{"formula": "ordered Cs₀.₅K₀.₅O₄Br₀.₅Cl₀.₅", "sg": "R3m", "xc": "DFT-LDA", "formation energy [eV/atom]": -0.80}
{"formula": "Hf1 Mo1 S8 Sn2", "sg": "C2/m", "case": "+1.6% biaxial strain in the (001) plane", "xc": "DFT (PBEsol)", "volume [Å³/atom]": 22.8}
{"formula": "Cs2 Cu2 Hf1 Te4", "sg": "C222", "xc": "B1WC", "calculated smallest direct gap [eV]": 2.211, "median energy of the optical transitions [eV]": 5.589}
{"formula": "Nb6AgAu3", "sg": "Amm2", "xc": "r2SCAN-L", "density of states within about 0.2 eV of the Fermi level [states/eV per atom]": 0.710}
{"formula": "beta-silver bismuth selenide", "case": "at 3 GPa", "xc": "HSE06 hybrid DFT", "volume [Å³/atom]": 23.7, "measured": "AgBiSe2 (R-3m) at ambient pressure: volume = 24.77 Å³/atom (diffraction)"}
{"formula": "Ba2 Ir1 Pt1 Se6", "sg": "Fm3̄m", "xc": "PET-MAD-S 1.6 (machine-learned potential)", "volume [Å³/atom]": 26.0}
{"formula": "ordered Na₀.₅Li₀.₅VS₂", "sg": "P3̄m1", "xc": "r2SCAN+D3(BJ)", "calculated smallest direct gap [eV]": 0.856}
{"formula": "Hf2 S2 Se4 Sn1", "sg": "P3m1", "case": "at 2 GPa", "xc": "r2SCANh", "calculated smallest direct gap [eV]": 2.140}